compound	space group	case	expt.	functional	remark	result
tetragonal Ti3Ru2Ir	I4/mmm	I4/mmm ordering, 67% unlike pairs	-	LDA	doubtful: it includes the strain energy of another functional's geometry	ΔE relative to the P4/mmm configuration -5.074 meV atom⁻¹
layered hexagonal MgMoN2	-	uniaxial strain ε = -0.5% along [11-20]	-	HSE06	-	calculated direct gap E_g,dir 2.436 eV; harmonic mean of the directional hole effective masses 0.414 m_e; energy difference ΔE with respect to the unstrained lattice 0.441 meV atom⁻¹; uniaxial tensile stress (negative in compression) -2.741 GPa
Y2MnS4	Fd-3m	+2% uniaxial strain along [001]	-	PET-OMat-S (machine-learned potential)	-	volume 24.5 Å³ per atom
rhombohedral Au3PdSn3	R-3	-	-	rev-vdW-DF2	doubtful: it includes the strain energy of another functional's geometry	E_f -0.16 eV per atom
monoclinic Ag8Sn2Sb	C2/m	-	-	vdW-DF-C09	-	D(E) averaged from about 0.4 eV below to about 0.4 eV above E_F 0.291 states/eV per atom
tetragonal Cu5In2Sn	I4/mmm	-	-	PET-OMat-S (machine-learned potential)	-	lowest optical-branch frequency at the BZ center (negative for an imaginary mode) -72.32 1/cm
monoclinic ordered ZrPtSi0.25Ge0.75	Pm	-	-	PBEsol	-	D(E) averaged from about 0.4 eV below to about 0.4 eV above E_F 0.282 states/eV per atom; Hill-averaged shear modulus G_H 96.03 GPa; E_Hill 246.5 GPa; ν_H 0.283; longitudinal wave speed c_L in a polycrystal 5.236 km s⁻¹; speed of sound (shear waves, polycrystal) 2.878 km s⁻¹
orthorhombic BaAgNaSe2	Cmme	-	-	PBEsol	-	m_e* 0.15 m_e
rhombohedral CoPd2PtTe6	R-3	-	-	HSE12s	-	calculated band-gap energy 0.00 eV
LiNbO3-type TiNiO3	-	-	TiNiO3 (R-3): saturation moment per atom 0.446 μB (in a saturating field, 1.5 K, pulsed-field magnetisation)	HSE06	not the ground state	net spin moment 0.40 μB per atom
monoclinic Ca3Lu3As2PS3	Cm	-	-	HSE06	doubtful	m_e* 0.29 m_e
tetragonal ordered InAs0.875Sb0.125	P-4m2	-	-	TASK	-	calculated direct gap E_g,dir 0.413 eV
rhombohedral Mg2MoInO6	R3	(0001) plane strained biaxially by +2%, remaining dimensions unchanged	-	PBEsol+DMFT	-	calculated band-gap energy 0.00 eV
orthorhombic ScInSi2O7	Imma	under biaxial strain of -3% in the (001) plane	-	PBEsol	-	energy difference ΔE with respect to the unstrained lattice 30.47 meV atom⁻¹; average in-plane normal stress (+ tensile, − compressive) -17.71 GPa
M'-LuTaO4	P2/c	under biaxial strain of -1% in the (100) plane	-	PET-MAD-S 1.6 (machine-learned potential)	-	energy difference ΔE with respect to the unstrained lattice 2.154 meV atom⁻¹; average in-plane normal stress (+ tensile, − compressive) -2.884 GPa
tetragonal W2MnPtNi2	P4mm	-	-	PBEsol	-	D(E) averaged from about 0.4 eV below to about 0.4 eV above E_F 0.913 states/eV per atom; max. atomic spin moment m_s 2.678 μB
trigonal CdLaAu2Zn2	P-3m1	uniaxial strain ε = +2.25% along [11-20]	-	HSE06	-	calculated band-gap energy 0.00 eV
Pb5CdSe3Te3	P3m1	-	-	PBEsol	-	E_f -0.42 eV per atom
orthorhombic Cu2HgGeTe4	Aem2	-	-	HSE06	doubtful: it includes the strain energy of another functional's geometry	E_f -0.16 eV per atom
tetragonal MnAl	P4/mmm	-	-	PBEsol+DMFT	-	max. long-lived d moment (PM state) 2.254 μB; maximum equal-time d-shell moment 2.752 μB
monoclinic PtIrGeSi	Pm	-	-	r²SCAN+rVV10	-	calculated band-gap energy 0.00 eV
BaSrRh2O6	P3m1	+3.6% biaxial strain in the (0001) plane	-	PBEsol+DMFT	-	max. long-lived d moment (PM state) 0.306 μB; maximum equal-time d-shell moment 1.381 μB; quasiparticle mass renormalisation 1.222
cubic Laves phase PuRh2	-	-	-	optB86b-vdW	-	D(E) averaged from about 0.2 eV below to about 0.2 eV above E_F 2.487 states/eV per atom; electron spin polarization in an energy window around E_F 81.17 %; max. atomic spin moment m_s 4.991 μB
tetragonal YGa2AlN4	I-4	-	-	r2SCAN	-	mass density 5.121 g/cm3; nearest-neighbor distance averaged over all atoms 1.970 Å; cell parameter a 4.692 Å; lattice constant c 9.172 Å; mean bond length between the Y site and its 4 nearest neighbours 2.217 Å